Computed values

DFT-PBEsol predicts that Pb3Ga5 [C222] has a density of states within about 0.2 eV of the Fermi level of 0.421 states/eV per atom.
DFT (r2SCAN) predicts that Sr2ZrSnO6 [I4/m, tetragonal] has a volume of 13.6 Å³/atom.
DFT (LDA) predicts that GeSb2Se2Te2 [I-4m2, tetragonal] has a formation energy of -0.06 eV/atom.
DFT (LDA) gives CrMnSe2 [P-3m1, trigonal] (at 5 GPa) (remark: not the ground state) a density of states within about 0.2 eV of the Fermi level of 0.583 states/eV per atom, a spin polarisation near the Fermi level of -34.25 % and a largest spin moment on one atom of 3.648 μB.
GFN1-xTB (tight binding) predicts that AlB3N4 [Pm, monoclinic] ([100], [010] shear strain component = +3.6%) has a mean electron effective mass of 0.59 m_e.
PBE0 predicts that ordered Hf0.25Ti0.75O2 [Cm, monoclinic] has a calculated band gap of 4.26 eV.
DFT (LDA) gives Ge2BiSb3Te8 [Cm, monoclinic] a formation energy of -0.01 eV/atom.
PET-OMAD-S (machine-learned potential) gives Co3NiSi4 [R3, rhombohedral] (+1% equibiaxial strain in (11-20)) a volume of 10.8 Å³/atom.
In experiments on TiO2 (P42/mnm), the volume is 10.39 Å³/atom (300 K, diffraction). DFT-PBE predicts that rutile TiO2 [P4_2/mnm, tetragonal] has a volume of 10.7 Å³/atom.
DFT-PBEsol gives Ag4PdNiSn2 [P-4m2, tetragonal] a volume of 16.8 Å³/atom.
DFT-PBEsol predicts that TiW2S3Se3 [P3m1, trigonal] has a calculated band gap of 0.00 eV.
HSE06@PBE gives Cs2PbGeI6 [Fm-3m, cubic] (+3% biaxial strain in (001), no Poisson relaxation) a calculated band gap of 1.33 eV.
DFT-PBEsol gives CuMnSb [I-4m2, tetragonal] a formation energy of 0.23 eV/atom.
DFT-PBE gives RuNi2Cu2 [C2/m, monoclinic] (+3% equibiaxial strain in (100)) a density of states within about 0.2 eV of the Fermi level of 1.047 states/eV per atom, a spin polarisation near the Fermi level of -23.83 % and a largest spin moment on one atom of 1.051 μB.
Stillinger-Weber (force field) gives ZnS [P3m1, trigonal] ([1-100], [11-20] shear strain component = +2.25%) an energy relative to the unstrained cell of 0.704 meV/atom and a shear stress of 0.515 GPa.
DFT (r2SCAN) predicts that NaTlO [P6_3mc, hexagonal] (+0.5% equibiaxial strain in (0001)) has a hole mass (harmonic mean over directions) of 1.706 m_e, an energy relative to the unstrained cell of 0.221 meV/atom and a mean in-plane stress, positive in tension of 0.484 GPa.
RPBE gives YFeSi [P4/nmm, tetragonal] a density of states within about 0.2 eV of the Fermi level of 0.968 states/eV per atom.
PBE+D3(BJ) predicts that CdMgSSe [P3m1, trigonal] has a calculated band gap of 1.46 eV.
DFT-PBE predicts that Mg3As2O8 [P2_1/c, monoclinic] (cell parameters taken from Mg3P2O8) has a mean distance to the nearest neighbour of 1.761 Å and a mean distance from the As site to its 4 nearest neighbours of 1.704 Å.
PW91 predicts that a two-dimensional structure of NbOTe (cell parameters taken from NbOSe) (remark: doubtful) has a work function of 4.25 eV.
HSE06@PBE gives BaSrOSe [P4/mmm, tetragonal] (cell parameters taken from BaSrOS) a calculated band gap of 3.12 eV.
In experiments on unstrained InN (P63mc), the band gap is 0.7 eV (300 K, direct). DFT-PBE predicts that rock-salt InN [Fm-3m] (on the lattice of ZrN) has a calculated band gap of 0.28 eV.
DFT-PBE gives InVC2 [P3m1, trigonal] (ordering with P3m1 symmetry, 50% of pairs unlike) (remark: doubtful: a label or description may not fit the structure that was computed) a density of states within about 0.4 eV of the Fermi level of 0.250 states/eV per atom and an energy relative to the P3m1 order with 20% unlike pairs of 38.28 meV/atom.
rev-vdW-DF2 gives CoVN2Cl2 [P-6m2, hexagonal] a formation energy of -0.35 eV/atom.
PET-OMat-S (machine-learned potential) predicts that ordered ZnS0.5Se0.5 [P3m1, trigonal] (uniaxial strain ε = -2.25% along [0001]) has a volume of 21.6 Å³/atom.
PET-OMat-S (machine-learned potential) predicts that Co2PtRuSi4 [Pm, monoclinic] has a volume of 13.1 Å³/atom.
PBE+D3(BJ) predicts that HfF2I2 [Cmmm, orthorhombic] (at 1.5 GPa) has a volume of 29.3 Å³/atom.
DFT-PBE gives ordered Al0.25Ga0.75Sb [P-43m, cubic] a volume of 30.1 Å³/atom.
In the lab, TiGa3 (I4/mmm) shows a volume of 15.75 Å³/atom (diffraction). DFT (r2SCAN) gives D022-TiGa3 [I4/mmm, tetragonal] a volume of 15.5 Å³/atom.
DFT-PBEsol predicts that Pb2ZrTiO6 [P4/mmm] (at 2.5 GPa) has a change in volume of -1.341 %.
DFT (LDA) predicts that AgCu5Sn2 [Pm, monoclinic] (uniaxial strain ε = +0.8% along [001]) has a lattice constant a of 4.804 Å, a lattice constant b of 4.275 Å, a lattice constant c of 5.523 Å, a density of 9.707 g/cm³, a mean distance to the nearest neighbour of 2.602 Å and a shortest distance from Sn to its first shell of neighbours of 2.676 Å.
PET-OMat-S (machine-learned potential) gives BaZrGa2Pb2 [Amm2, orthorhombic] a formation energy of -0.23 eV/atom.